Computed values

## YPd5Al2 (space group I4/mmm), under 20 GPa
DFT-HSE06 results
computed energy band gap: 0.00 eV

## C2H5N11O2 (space group P-1), under 3 GPa
M05-2X results
computed energy band gap: 6.06 eV

## RuTi2O6 (space group P312)
HSE03 results
computed energy band gap: 0.00 eV

## Ni2Se3 (space group P21/m)
r2SCAN+rVV10 results
computed energy band gap: 0.00 eV

## Ir5Ni (space group Amm2), under 8 GPa
BLYP results
computed energy band gap: 0.00 eV

## LiSr2AgP2 (space group P-6m2)
evGW0@r2SCAN results
computed energy band gap: 1.05 eV

## Fr2NiF6 (space group Fm-3m), +0.75% biaxial strain in the (001) plane
DFT-HSE06 results
computed energy band gap: 4.47 eV

## CoPt (space group R-3m), at 10 GPa
DFT-r2SCAN results
computed energy band gap: 0.00 eV
measured: CoPt (P4/mmm) at ambient pressure: band gap 0 eV (metallic, no gap)

## MgIn2Se4 (space group I-4)
rev-vdW-DF2 results
computed energy band gap: 1.19 eV

## corundum-type Mg4Ta2O9
HSEsol results
computed energy band gap: 5.83 eV

## ScHSSe (space group Cmc21)
HSEsol results
computed energy band gap: 1.83 eV

## SrMgZnF6 (space group P312), +1% biaxial strain in the (0001) plane, other dimensions held
DFT-HSE06 results
computed energy band gap: 7.68 eV

## C8H4Br2O2 (space group C2/c)
HSE06+D3(BJ) results
computed energy band gap: 4.68 eV

## Cu8Ga (space group I4/mmm), under uniaxial strain of +1% in the [001] direction
WC results
computed energy band gap: 0.00 eV

## CdSiO3 (space group Pmma)
r2SCAN+rVV10 results
computed energy band gap: 2.55 eV
measured: CdSiO3 (P21/c): band gap 5.1 eV (powder, 10 K, synchrotron UV-VUV luminescence excitation edge)

## Mn3FeB3C (space group Pm), +0.8% (001) biaxial strain
HISS results
computed energy band gap: 0.00 eV

## In2AlGa2P4As (space group Cm)
DFT-HSE06 results
computed energy band gap: 1.91 eV

## Sr2FeNbO6 (space group C2/m), under uniaxial strain of +1.2% in the [010] direction
DFT-HSE06 results
remark: not the ground state
computed energy band gap: 2.74 eV
measured: unstrained Sr2FeNbO6 (cubic double perovskite, Fm-3m): band gap 2.06 eV

## Ag3Cd (space group Pm-3m)
DFT-HSE06 results
computed energy band gap: 0.00 eV

## Co3PtGe4 (space group C2/m), at the lattice parameters of Co3NiGe4
HSE12s results
computed energy band gap: 0.00 eV

## Hf3Nb3Ru4Ir2 (space group P4/mmm), at the lattice parameters of Hf3Zr3Ru4Ir2
HSEsol results
computed energy band gap: 0.00 eV

## alpha-Ga2O3 (space group R-3c)
HSE06@PBE results
computed energy band gap: 4.38 eV
measured: band gap 5.1 eV (α, corundum)

## Cu5AgSe (space group P4/mmm)
DFT-r2SCAN results
computed energy band gap: 0.00 eV

## Na2Cd2AsP (space group P-4m2)
vdW-DF-C09 results
computed energy band gap: 0.00 eV

## Sc2SeTe2 (space group R-3m), +2.4% (0001) biaxial strain
sX-LDA results
computed energy band gap: 0.76 eV

## SrAu3Ga (space group P4/nmm)
r2SCAN+rVV10+SOC results
computed energy band gap: 0.00 eV

## RuNi2Al3 (space group P-3m1)
HISS results
computed energy band gap: 0.00 eV

## LaB6 (space group P4/mmm), on the lattice of PuB6
rVV10 results
computed energy band gap: 0.00 eV

## Cs2AuCuTe2 (space group C2/m)
DFT-r2SCAN results
computed energy band gap: 1.71 eV

## AgAu3Bi4O8 (space group R-3m)
evGW@r2SCAN results
computed energy band gap: 1.45 eV

## Sb4Te3 (space group R-3m)
WC results
computed energy band gap: 0.00 eV

## cubic KNbO3, +3% [001] uniaxial strain, lateral dimensions fixed
AK13 results
computed energy band gap: 1.90 eV